Calculated properties

GGA-PBEsol gives diamond (carbon) (+3% biaxial strain in (001), no Poisson relaxation) a lowest optical phonon at the zone centre (negative if imaginary) of 1221 cm⁻¹, a mean electronic relative permittivity of 5.975, a long-wavelength refractive index (mean over directions) of 2.444 and a birefringence (extraordinary less ordinary index) of -0.070. As measured, unstrained C (diamond, Fd-3m) has an electronic permittivity of 5.7 (from n squared) and a refractive index of 2.42 (visible light). As measured, unstrained C (graphite, P63/mmc) has a size of the birefringence of 0.5 (single crystal).
PET-MAD-S 1.6 (machine-learned potential) predicts that lithium cesium chromate (F-43m, cubic) ((111) plane strained biaxially by +3%) has a volume of 20 Å³/atom.
r²SCAN predicts that Nb3Mo3C4 (P4mm, tetragonal) ((001) plane strained biaxially by +0.8%) has a density of states within about 0.2 eV of the Fermi level of 0.454 states/eV per atom, an energy relative to the unstrained cell of 2.659 meV/atom and a mean in-plane stress, positive in tension of 4.434 GPa.
LDA gives cobalt distannide (I4/mcm, tetragonal) (+3% biaxial strain in (001), no Poisson relaxation) a calculated band gap of 0.0 eV.
GGA-PBE gives PbGeTi2O6 (I4mm, tetragonal) (-3% biaxial strain in (001), no Poisson relaxation) a hole mass (harmonic mean over directions) of 0.715 m_e, an energy relative to the unstrained cell of 20.68 meV/atom and a mean in-plane stress, positive in tension of -8.318 GPa.
r²SCAN gives a 2D form of CuSnO2 (isotropic in-plane strain of +2.4%) (remark: doubtful) a work function of 5.3 eV.
optB88-vdW gives HfMoS4 (Cm, monoclinic) a density of states within about 0.2 eV of the Fermi level of 0.559 states/eV per atom.
GGA-PBE predicts that LaBiGa2O6 (P4/mmm) (at 5 GPa) has a lattice constant a of 3.875 Å, a lattice constant c of 7.740 Å, a density of 8.333 g/cm³, a mean distance to the nearest neighbour of 2.095 Å, a shortest distance from Bi to its first shell of neighbours of 2.740 Å and a longest distance from Bi to its first shell of neighbours of 2.743 Å.
BLYP gives RhCuAl2 (P4mm, tetragonal) (+2% biaxial strain in (001), no Poisson relaxation) a density of states within about 0.2 eV of the Fermi level of 0.468 states/eV per atom, a mean Fermi velocity of 5.065 10⁵ m/s, an energy relative to the unstrained cell of 8.123 meV/atom and a mean in-plane stress, positive in tension of 4.235 GPa.
SCAN predicts that AlB7As8 (Imm2, orthorhombic) (remark: doubtful: it includes the strain energy of another functional's geometry) has an energy of formation of 0.4 eV/atom.
PET-OMat-S (machine-learned potential) predicts that ordered In0.75Ga0.25 (Cmmm, orthorhombic) (pressure: 4 GPa) (remark: without LO-TO splitting) has a top optical phonon of 141 cm-1.
CHGNet 0.3.0 (machine-learned potential) gives aluminium tantalate (P-4m2, tetragonal) a volume of 10 Å³/atom. Experiment gives AlTaO4 (C2/m) a volume of 11.73 Å³/atom (diffraction).
GGA-PBE gives SrSnF4 (R-3m, rhombohedral) a hole mass (harmonic mean over directions) of 3.198 m_e.
PBE+D3(BJ) predicts that MoReS3Se (P3m1, trigonal) ((0001) plane strained biaxially by +2.4%) has a strain normal to the (0001) plane of -1.437 %.
GGA-PBE predicts that Sc4Ga3BN8 (Pm, monoclinic) (pressure: 6 GPa) has a longest distance from Ga to its first shell of neighbours of 2.096 Å and a change in volume of -3.933 %.
GGA-PBE predicts that V2CN (P-3m1) (spins ferromagnetic) (remark: doubtful: it includes the strain energy of another functional's geometry) has an energy of formation of -0.6 eV/atom.